Compound; Space group; Case; Theory; Remark; Highest zone-center phonon [cm⁻¹]; experiment
As3Ga3InN; No. 6; +3.6% uniaxial strain parallel to [001]; PET-MAD-S 1.6 (machine-learned potential); without LO-TO splitting; 530; -
Ge2Pb3Si; No. 156; -; PET-OMat-S (machine-learned potential); without LO-TO splitting; 274; -
Al3BN3Sb; No. 156; -; HSE06; without LO-TO splitting; 899; -
brownmillerite In2O5Sr2; No. 46; -; PBEsol; without LO-TO splitting; 664; -
CY2 electride; No. 166; applied [11-20]–[1-100] shear of +1.5%; PET-OMat-S (machine-learned potential); without LO-TO splitting; 377; -
NiSiY; No. 129; -; HSE06; without LO-TO splitting; 317; -
CaCuPdZn; No. 160; -; PBEsol; without LO-TO splitting; 228; -
YbOCl; R-3m; at 4 GPa; rVV10; without LO-TO splitting; 450; -
AgBr; P42/mnm; -; PBEsol; without LO-TO splitting; 154; AgBr (Fm-3m): highest zone-centre phonon 79 cm⁻¹ (290 K, far-infrared reflection)
CaAl2Si2-type As2BaCd2; No. 164; at 2 GPa; r2SCAN; without LO-TO splitting; 171; -
hexagonal Si2W; No. 180; -0.5% uniaxial strain parallel to [1-100]; r2SCAN; without LO-TO splitting; 423; Si2W (I4/mmm): highest zone-centre phonon 450 cm⁻¹ (film, Raman scattering)
ordered W0.5Mo0.5Si; No. 187; -; BEEF-vdW; without LO-TO splitting; 432; -
MoS4Sn; No. 6; -; r2SCAN+D3(BJ); without LO-TO splitting; 388; -
NiTi2; No. 139; (001)-plane biaxial strain: +2.4%; EAM (force field); without LO-TO splitting; 280; -
Hf3Se; No. 63; at the lattice parameters of Ti3Se; SevenNet-0 (machine-learned potential); "doubtful: it relaxed to a cell whose proportions differ from the given one's by over 8%; without LO-TO splitting"; 225; -
ordered PtI0.5Br1.5; No. 1; (001)-plane biaxial strain: -1%; PBEsol; without LO-TO splitting; 243; -
In3Zr5; No. 65; -; PET-OMat-S (machine-learned potential); without LO-TO splitting; 184; -
Ga2N4ScY; No. 123; at the lattice parameters of YScIn2N4; HSE06; without LO-TO splitting; 533; -
TaCo; Pm-3m; on the lattice of VCo; MACE-MPA-0 (machine-learned potential); without LO-TO splitting; 234; -
ordered SnS1.5Se0.5; No. 6; -; rVV10; without LO-TO splitting; 298; -
BaFGaSi; No. 129; -; PBEsol; without LO-TO splitting; 301; -
Co2LaSi2Zr; No. 164; (0001)-plane biaxial strain: -2%; r2SCAN; without LO-TO splitting; 345; -
Mg3Cu2Zn; Cmmm; -; PBEsol; without LO-TO splitting; 287; -
GeNa2SeTe; No. 11; -; PBEsol; without LO-TO splitting; 258; -